Q: What does HSE06 give for Sc$_2$Ag$_2$Cr$_3$WO$_{16}$ (P$\bar{4}$m2)?
A: The V/N is 12.9 Å³/atom.

Task: estimate the SOGGA result for W substituting for Mo in V2MoSe6 (P-1) (1 in 4).
Answer: density of states within about 0.4 eV of the Fermi energy 0.456 states/eV per atom

Task: estimate the WC result for the (010) surface plane of Te (P2$_1$2$_1$2$_1$) (t$_{film}$ = 8.5 Å).
Answer: VBM depth below vacuum 4.61 eV
Experimentally, Te (P3121) has an ionisation energy of 4.9 eV (sum of gap and electron affinity).

Task: estimate the HSE06 result for a neutral titanium vacancy (V$_\text{Ti}$) in TiNbAlN (P$\bar{6}$m2) (32-atom simulation cell).
Answer: density of states within about 0.4 eV of the Fermi energy 0.348 states/eV per atom

Q: What does PBEsol give for Zr$_2$Ti$_3$Al (P$\bar{6}$2c)?
A: The density of states within about 0.4 eV of the Fermi energy is 1.238 states/eV per atom.

Task: estimate the SevenNet-l3i5 (machine-learned potential) result for a neutral indium vacancy (V$_\text{In}$) in Sr$_3$RhIn$_3$Sn$_2$ (P31m) (27-site supercell, all Δμ = 0 relative to the elemental phases).
Answer: E$_{form}$ 0.96 eV

Task: estimate the r2SCAN result for the (10$\bar{1}$0) surface plane of La$_2$Sc (R32) (t$_{film}$ = 3.6 Å).
Answer: γ$_{surf}$ 0.96 J/m^2

Q: What does WC give for Si2GeSn (P3m1)?
A: The calculated energy separation between the highest filled and lowest empty states is 0.000 eV.

Q: What does EAM (force field) give for the (001) surface of TaW (P-1) (9.1 Å film)?
A: The γ$_{surf}$ is 2.12 J/m^2.

Q: What does r2SCAN give for Li$_4$NpO$_5$ (I4/m)?
A: The enthalpy of formation is -2.63 eV atom⁻¹.

Task: estimate the PBEsol result for ZrNbRh$_6$ (P6$_3$/mmc).
Answer: density of states within about 0.4 eV of the Fermi energy 0.819 states/eV per atom

Q: What does rVV10 give for a neutral S vacancy (site 3 of 3) in WMoS3Se (Imm2) (24-atom cell, from the pure elements)?
A: The E$_{form}$ is 3.19 eV.

Q: What does BEEF-vdW give for the (100) surface plane of SrIn$_8$ (I4/mmm) (t$_{film}$ = 19.6 Å) (remark: doubtful: it includes the strain energy of another functional's geometry)?
A: The γ$_{surf}$ is 0.45 J/m^2.

Q: What does HSE06+D3(BJ) give for WMo2S6 (Cm)?
A: The calculated lowest direct bandgap is 1.400 eV and the m$_h$* (harmonic average over directions) is 0.740 m_0.

Q: What does PBEsol give for CrMnIrSi (F$\bar{4}$3m) (remark: doubtful)?
A: The density of states within about 0.2 eV of the Fermi energy is 0.283 states/eV per atom, the Fermi-surface average of v$_F$ is 2.324 10⁵ m/s, the spin polarisation in the vicinity of the Fermi level is 90.92 %, the arithmetic mean of the Voigt and Reuss shear moduli is 106.7 GPa, the polycrystalline Young's modulus (Hill) is 279.0 GPa and the stiffness matrix element C11 is 342.7 GPa.

Q: What does rVV10 give for a sheet of 1T-PdSe$_2$ (1-layer-thick film)?
A: The calculated electronic band gap is 0.57 eV.
When PdSe2 (puckered pentagonal layered, Pbca) is measured, the optical gap is 1.05 eV (few layers, film, 3 layers, 300 K, optical absorption).

Task: estimate the PBEsol result for Li substituting for Mg (site 2 of 3) in Mg5Sb (Cmmm) (1 in 30).
Answer: density of states within about 0.4 eV of the Fermi energy 0.395 states/eV per atom

Q: What does PET-OMAD-S (machine-learned potential) give for aluminum incorporated on the gallium sublattice (Al$_\text{Ga}$) (5-fold site) in Ba$_2$Zn$_4$Ga$_3$Ge (C222) (1 out of 9)?
A: The substitution energy E$_{sub}$ is 0.40 eV.

Q: What does EAM (force field) give for CoCu$_2$ (P$\bar{6}$m2) (remark: without LO-TO splitting)?
A: The highest Γ-point phonon frequency is 285 cm^-1.

Q: What does PBEsol give for a neutral strontium-on-lanthanum antisite defect (Sr$_\text{La}$) (site 2 of 3) in SrLa$_5$In$_6$ (Immm) (24-atom simulation cell)?
A: The density of states within about 0.4 eV of the Fermi energy is 0.754 states/eV per atom.

Task: estimate the HSE06 result for CsGaH$_2$ (P2$_1$/m).
Answer: V/N 23.0 Å³/atom

Q: What does HSE06 give for the (010) surface plane of LaCrOSe$_2$ (C2/m) (t$_{film}$ = 3.9 Å)?
A: The highest spin magnetic moment among all atomic sites is 2.979 μ_B.

Q: What does r2SCAN give for a neutral tin-on-platinum antisite defect (Sn$_\text{Pt}$) in PtSnS (Pca2$_1$) (24-atom simulation cell)?
A: The calculated energy separation between the highest filled and lowest empty states is 0.158 eV.

Q: What does PBEsol give for PtNi$_8$ (I4/mmm)?
A: The density of states within about 0.2 eV of the Fermi energy is 1.639 states/eV per atom, the spin polarisation in the vicinity of the Fermi level is -74.77 % and the highest spin magnetic moment among all atomic sites is 0.692 μ_B.